Crystal, Space group, System, Theory, Remark, Result, expt.
Pd₂NiSn, Pmmn, with the lattice vectors of Ag₂NiSn, TPSS, doubtful, electronic density of states near the Fermi level (within about 0.2 eV) 0.578 states/eV per atom, -
Sr₃HfSn₂O₉, P4/mmm, -, CHGNet 0.3.0 (machine-learned potential), without LO-TO splitting, highest Γ-point phonon frequency 755 cm-1, -
Li₂PtF₆, P4₂/mnm, under biaxial strain of +3% in the (001) plane, PBEsol, -, mean atomic volume 11.4 Å³/atom, "unstrained Li2PtF6 (P42/mnm): volume = 10.93 Å³/atom (150 K, diffraction)"
NbCo₂Mo, P4mm, -, PW91, -, electronic density of states near the Fermi level (within about 0.2 eV) 1.108 states/eV per atom; Fermi velocity averaged over the Fermi surface 2.953 10⁵ m/s, -
Ni4SiGeO8, F-43m, -1.5% biaxial strain in the (001) plane, LDA, -, total magnetic moment per atom 0.57 Bohr magnetons per atom, -
LiPtIn₂, Fm3̄m, -, PET-OMAD-S (machine-learned potential), -, mean atomic volume 17.3 Å³/atom, -
Cd4Sb6ICl, C2, -, r²SCAN, -, conduction-band effective mass 0.27 m0, -
Pb₄Ge₅C, R3m, with the lattice vectors of Sn₄Ge₅C, PBE, -, electronic density of states near the Fermi level (within about 0.2 eV) 0.262 states/eV per atom, -
Li₂CoNiO₄, Imma, -, PBE+U, -, formation enthalpy -1.65 eV atom⁻¹, -
WReO₆, P4/mmm, with the lattice vectors of WMoO₆, r²SCAN, -, electronic density of states near the Fermi level (within about 0.2 eV) 0.166 states/eV per atom, -
SiGe₃, P3m1, -, PBE, doubtful: it includes the strain energy of another functional's geometry, formation enthalpy 0.05 eV atom⁻¹, -
WMoS₃Se, P3m1, -, LDA, -, formation enthalpy -1.00 eV atom⁻¹, -
BaSrZr₂O₆, Amm2, -, HSE06, -, calculated minimum direct energy gap 5.176 eV, -
BaPbSn₂O₆, Amm2, under biaxial strain of -1.6% in the (001) plane, HSE06@PBE, -, calculated minimum direct energy gap 3.133 eV, -
HfZrN₂, P3m1, -, revPBE, -, electronic density of states near the Fermi level (within about 0.4 eV) 0.266 states/eV per atom, -
SrSnO₃, R3̄, -2% [0001] uniaxial strain, PBEsol, -, ⟨ε_⊥⟩ 0.447 %, -
HfZrNb3N5, Imm2, -, PBE, -, electronic density of states near the Fermi level (within about 0.2 eV) 0.400 states/eV per atom, -
La₂Y₂Lu₂O₉, P3m1, -2.4% [0001] uniaxial strain, MACE-MPA-0 (machine-learned potential), -, energy difference ΔE with respect to the unstrained lattice 2.952 meV atom⁻¹; uniaxial stress (tension positive) -2.714 GPa, -
NaAgB₂Te₄, I422, -, PBEsol, -, electronic density of states near the Fermi level (within about 0.2 eV) 0.092 states/eV per atom, -
ScAlN2, P-3m1, +0.75% biaxial strain in the (0001) plane, PET-OMAD-S (machine-learned potential), without LO-TO splitting, highest Γ-point phonon frequency 726 cm-1, -
LaAgHf2O6, P4/mmm, at 8 GPa, CHGNet 0.3.0 (machine-learned potential), -, mean atomic volume 13.2 Å³/atom, -
VAsCl, Amm2, -, PBE+D3(BJ), -, total magnetic moment per atom 0.00 Bohr magnetons per atom, -
AlIn3O6, R3, -0.8% biaxial strain in the (11-20) plane, SevenNet-l3i5 (machine-learned potential), -, energy difference ΔE with respect to the unstrained lattice 1.254 meV atom⁻¹; direction-averaged in-plane stress σ_ip (positive for tension) -2.124 GPa, -
RhCo₆Ni₅, P3m1, -, PBE, -, electronic density of states near the Fermi level (within about 0.4 eV) 1.170 states/eV per atom; spin polarisation in the vicinity of the Fermi level -58.85 %; largest atomic spin magnetic moment 1.761 Bohr magnetons, -